Calculated properties

* Ge2MoSi4W2 in C2, (001) facet, 13.4 Å thick layer: DFT-PBE calculated band gap 0.00 eV
* GePt2Si in P2_1/m, (010) facet, 5.5 Å thick layer: DFT-PBEsol mean distance to the nearest neighbour 2.402 Å, distance between the film's outermost nuclei 3.844 Å, shortest distance between two atoms 2.353 Å
* MoNW in R3m, (11-20) facet, 4.3 Å thick layer: DFT-PBEsol surface energy 3.10 J/m2
* CdS2SeZn2 in Imm2: PBE+D4 (remark: doubtful: it includes the strain energy of another functional's geometry) formation energy -0.74 eV/atom
* WMoSi4 in C2/m, (100) surface, 7.8 Å film: DFT-PBEsol work function 4.48 eV
* lanthanum hexaboride (LaB6) in Pm-3m, (111) facet, 9.5 Å thick layer: DFT-PBE (remark: doubtful: it includes the strain energy of another functional's geometry) surface energy 1.53 J/m2
* potassium phosphide (K3P) in P6_3/mmc, (0001) facet, 9.7 Å thick layer: PBE0@PBE calculated band gap 1.56 eV
* Ga3PAs2 in Imm2: DFT-PBE lattice constant a 4.008 Å, lattice constant b 12.01 Å, lattice constant c 5.658 Å, density 4.754 g/cm³, mean distance to the nearest neighbour 2.421 Å, shortest distance between two atoms 2.389 Å
* face-centered tetragonal indium: DFT-r2SCAN lattice constant a 3.893 Å, lattice constant c 3.517 Å, density 7.153 g/cm³, mean distance to the nearest neighbour 3.267 Å, shortest distance between two atoms 3.267 Å; vs measured: a = 3.245, c = 4.942 Å (diffraction), density = 7.31 g/cm³ (face-centred tetragonal, 293 K)
* Al3N4Y in C2/m, (100) facet, 9.9 Å thick layer: DFT-PBE mean distance to the nearest neighbour 1.962 Å, distance between the film's outermost nuclei 8.965 Å, shortest distance between two atoms 1.773 Å
* antimony telluride (Sb2Te3) in R-3m, 2D form, number of layers: 2: PBE+D3(BJ) calculated band gap 0.40 eV; vs measured: bulk Sb2Te3 (rhombohedral, R-3m): band gap = 0.3 eV
* H2NiO2 in P-3m1, neutral H vacancy, under +0.75% of biaxial strain in the (0001) plane, 45-atom cell, from the pure elements: rev-vdW-DF2 formation energy 0.99 eV
* CuPt-ordered Ga2AsSb in R3m, (11-20) surface, 8.5 Å film: PBE+D3(BJ) (remark: doubtful: it includes the strain energy of another functional's geometry) surface energy 0.66 J/m2
* MoSeTe in P63mc, sheet, 1 layer: PET-OMAD-S (machine-learned potential) (remark: doubtful: it includes the strain energy of another functional's geometry) formation energy -0.43 eV/atom
* B2 AlRu, (110) facet, 4.2 Å thick layer: DFT (LDA) work function 4.99 eV
* cobalt blue (CoAl2O4), neutral aluminum-on-cobalt antisite, 28-atom cell, chemical potentials of the pure elements: DFT-r2SCAN (remark: doubtful: it includes the strain energy of another functional's geometry) formation energy -2.46 eV
* MgHgZn2S4 in P3m1: DFT-PBEsol lowest optical phonon at the zone centre (negative if imaginary) 26.06 cm⁻¹
* SSb2SeTe in P2_1/m, 2D form, layer number N = 1: r2SCAN+rVV10 hole mass (harmonic mean over directions) 0.349 m_e
* Au4K2LiNaS4 in Imm2: DFT-PBE (remark: doubtful) mean electron effective mass 1.55 m_e
* CHf4N4Zr in Cm: DFT-PBE density of states within about 0.4 eV of the Fermi level 0.259 states/eV per atom
* Ta3Se2S2 in Cm: MACE-MPA-0 (machine-learned potential) bulk modulus 110 GPa
* CrP2Se8V in C2, 2D form, number of layers: 2: r2SCAN+rVV10 ionization energy 5.34 eV
* double perovskite BYNO, (110) facet, 11.9 Å thick layer: WC ionization energy 5.02 eV
* L12 Pd3Sn in Pm-3m, (111) facet, 9.2 Å thick layer: DFT-PBE (remark: doubtful: it includes the strain energy of another functional's geometry) surface energy 1.10 J/m2
* AlGaTe2, 2D form: DFT-r2SCAN calculated band gap 1.64 eV
* CuZnS2 in Pmc21, (010) surface, 13.0 Å film: DFT-PBE surface energy 0.39 J/m2
* AgBr2Cl3LiNa3 in Imm2, (100) facet, 6.0 Å thick layer: DFT-HSE06 calculated smallest direct gap 2.955 eV
* ε-iron monosilicide, neutral vacancy on the silicon sublattice, Si-rich limit, 32-atom supercell: SevenNet-0 (machine-learned potential) formation energy 2.53 eV
* Mg2Zn in I4/mmm, (101) facet, 15.5 Å thick layer: PET-OMAD-S (machine-learned potential) surface energy 0.89 J/m2
* GeMo2Si5V in Cm: DFT-PBEsol density of states within about 0.2 eV of the Fermi level 0.347 states/eV per atom
* AlNiY in P31m, copper at the nickel position (9-fold site), 1 of 9 replaced: rSCAN (remark: doubtful: it includes the strain energy of another functional's geometry) substitution energy 0.32 eV
* BrCl5K6 in P2/m: DFT-PBE elastic Debye temperature 217.1 K